Q: What does PBE+D3(BJ) give for SnZrS4 (space group P-3m1, #164)?
A: The formation energy per atom is -1.10 eV atom⁻¹.

Q: What does r2SCAN meta-GGA give for VNbO4 (space group Cmmm, #65) (P = 4 GPa)?
A: The mean density of states in a window of roughly ±0.2 eV centred on EF is 0.405 states/eV per atom, the spin polarization around the Fermi energy is 81.25 % and the highest spin magnetic moment among all atomic sites is 1.595 μ_B.

Task: estimate the DFT-LDA result for GeSiN2O (space group Cc, #9) (+3% biaxial strain in (001), no Poisson relaxation).
Answer: me* 0.42 m0

Q: What does rSCAN give for ScRh6C2Se2 (space group Pm, #6)?
A: The mean density of states in a window of roughly ±0.4 eV centred on EF is 0.555 states/eV per atom.

Q: What does DFT (PBEsol) give for InNbO4 (space group Cmmm, #65) (ε_biax = +1.2% in the (010) plane)?
A: The strain energy Es is 5.613 meV atom⁻¹ and the mean in-plane normal stress in the tension-positive convention is 6.264 GPa.

Q: What does MACE-MPA-0 (machine-learned potential) give for Ba2SnZrO6 (space group P4/mmm, #123)?
A: The average volume per atom is 15.0 Å^3/atom.

Task: estimate the PW91 result for a 2D sheet of ordered Hf0.5Ti0.5SSe (uniaxial strain εxx = +1.5%, x ∥ shortest lattice vector).
Answer: ionization potential (IP) 5.66 eV

Task: estimate the PBE+D4 result for β-cristobalite SiO2 (space group I-42d, #122) (ε_biax = +0.5% in the (001) plane).
Answer: average volume per atom 14.4 Å^3/atom
Experiment gives unstrained SiO2 (P3221) a volume of 12.57 Å³/atom (diffraction).

Q: What does PET-MAD-S 1.6 (machine-learned potential) give for antifluorite K2Se?
A: The bulk modulus B0 is 17 GPa.

Q: What does DFT-LDA give for ordered SnS1.25Se0.75 (space group P3m1, #156) (ε_biax = +1% in the (0001) plane) (remark: doubtful: the gap is so narrow that the bands may be inverted)?
A: The mh* (harmonic average over directions) is 0.599 m0.

Task: estimate the DFT (PBE) result for TaNbO5 (space group I4mm, #107).
Answer: computed direct band gap 1.320 eV

Task: estimate the DFT (PBE) result for Ba3ZrHf2O9 (space group P4/mmm, #123) (+1% biaxial strain in (001), no Poisson relaxation).
Answer: me* 0.51 m0